Simulation summary

formula, symmetry, case, functional, remark, result, expt.
trigonal LaTiTaO6, P312, -, DFT (PBE), -, E_form -3.21 eV/atom, -
α-cristobalite SiO2, P41212, -, PBE+D3, -, energy difference ΔE with respect to the C2/c phase -0.18 meV/atom, -
Cd2Zn2S3Se, P3m1, -, DFT (PBEsol), -, stiffness matrix element C13 45.09 GPa; stiffness matrix element C33 122.5 GPa; stiffness matrix element C44 16.48 GPa; ν_VRH 0.352; polycrystalline P-wave velocity 4.369 km/s; polycrystalline transverse sound velocity 2.088 km/s, -
tetragonal Sr2AlNbO6, P4/mmm, -, r2SCAN meta-GGA, doubtful, CBM effective mass 0.43 mₑ, -
VSiO4, I41md, -, DFT (PBEsol), -, net magnetization 0.17 μ_B/atom, -
hexagonal Zn2PCl, P-6m2, -, r2SCAN meta-GGA, -, theoretical density 4.045 g cm⁻³; nearest-neighbor distance averaged over all atoms 2.442 Å; lattice parameter a 4.230 Å; c-axis lattice parameter 5.223 Å; average Cl-site bond length (5 nearest neighbors) 2.510 Å, -
rutile SnO2, P42/mnm, -, rigid-ion Morse (force field), -, modulus of rigidity (Hill average) 116.7 GPa; Young's modulus (Voigt–Reuss–Hill average) 296.1 GPa; stiffness matrix element C11 302.0 GPa; stiffness matrix element C12 187.9 GPa; stiffness matrix element C13 131.3 GPa; stiffness matrix element C33 421.5 GPa, "shear modulus = 101.7 GPa, Young's modulus = 263 GPa (298 K), C11 = 261.7 GPa (cassiterite (rutile structure), 298 K), C12 = 177.2 GPa (cassiterite (rutile structure), 298 K), C13 = 155.5 GPa (single crystal), C33 = 449.6 GPa (cassiterite (rutile structure), 298 K)"
cubic ZnO, F-43m, sheared by +1.8% between the [001] and [110] axes, DFT (PBEsol), without LO-TO splitting, highest phonon wavenumber at q = 0 (without LO–TO splitting) 387 1/cm, "ZnO (P63mc): highest zone-centre phonon = 552 cm⁻¹ (the silent B1 mode, at 10 K, by inelastic neutron scattering, on a single crystal)"
trigonal ordered In0.5Ga0.5P0.5As0.5, P3m1, "+2.25% strain along the [0001] axis, no transverse cell relaxation", DFT (PBEsol), -, nearest-neighbor distance averaged over all atoms 2.453 Å; minimum distance from P to its nearest neighbors 2.393 Å; longest P bond length in the first coordination shell 2.532 Å, -
ZrGa3, I4/mmm, on the lattice of TaGa3, DFT (PBEsol), -, average DOS within approximately ±0.2 eV of the Fermi level 0.270 states/eV per atom; average Fermi velocity 7.241 10⁵ m/s; direction-averaged Drude plasma frequency 5.204 eV; Drude ħω_p (ab-plane component) 5.313 eV; unscreened plasma frequency along c 4.978 eV; mean ρ0 × λ over crystal directions 14.56 10⁻¹⁶ Ω m², -
B2 TiFe, -, -, PW91, -, mean atomic volume 12.8 Å³ per atom, volume = 13.18 Å³/atom (diffraction)
stannite-type Cu2ZnSnS4, -, -, DFT-LDA, doubtful: the gap is so narrow that the bands may be crossed or inverted, computed minimum direct band gap 0.072 eV, -
rhombohedral BiCu3S3, R-3, (0001) plane strained biaxially by -0.8%, PET-OMAD-S+D3(BJ) (machine-learned potential), -, mean atomic volume 17.0 Å³ per atom, unstrained BiCu3S3 (P212121): volume = 19.26 Å³/atom (diffraction)
orthorhombic TiAl3, Imm2, -, BLYP, -, computed bandgap 0.00 eV, "TiAl3 (phase not stated): band gap = 0 eV (metallic, no gap)"
hexagonal CdSiS2, P-6m2, -, rev-vdW-DF2, -, average DOS within approximately ±0.2 eV of the Fermi level 0.194 states/eV per atom, -
Al2TaNbO8, Cm, -4.5% uniaxial strain along [010], DFT (PBEsol), -, lattice parameter a 12.41 Å; unit cell dimension b 3.607 Å; c-axis lattice parameter 6.525 Å; theoretical density 5.460 g cm⁻³; nearest-neighbor distance averaged over all atoms 1.847 Å; minimum distance from Ta to its nearest neighbors 1.814 Å, -
monoclinic ordered TaW0.5Mo0.5P2, Pm, -, DFT (PBEsol), doubtful: it includes the strain energy of another functional's geometry, E_form -0.73 eV/atom, -
rhombohedral Hf2Ti2NbN5, R3m, (0001) plane strained biaxially by +0.5%, DFT (PBE), -, average DOS within approximately ±0.2 eV of the Fermi level 0.373 states/eV per atom; E_strained − E_unstrained 0.726 meV/atom; mean in-plane normal stress in the tension-positive convention 2.231 GPa, -
rhombohedral LaBi2AlO6, R3, -, DFT (PBEsol), doubtful, mh* (harmonic average over directions) 2.457 mₑ, -
trigonal WSSe, P-3m1, -, DFT-LDA, -, stiffness matrix element C33 76.78 GPa; stiffness matrix element C44 27.84 GPa; ν_VRH 0.196, -
rhombohedral ScAgTe2, R3m, -, mBJ, -, computed minimum direct band gap 1.317 eV, -
CsGeI3, P4/mbm, -, r2SCAN meta-GGA, -, E_form -1.05 eV/atom, -
rock-salt CrN, Fm-3m, -, DFT-LDA, not the ground state, mean atomic volume 8.0 Å³ per atom, volume = 8.92 Å³/atom (diffraction)
tetragonal BaPbHf2O6, P4/mmm, -, r2SCAN meta-GGA, doubtful, mh* (harmonic average over directions) 0.595 mₑ, -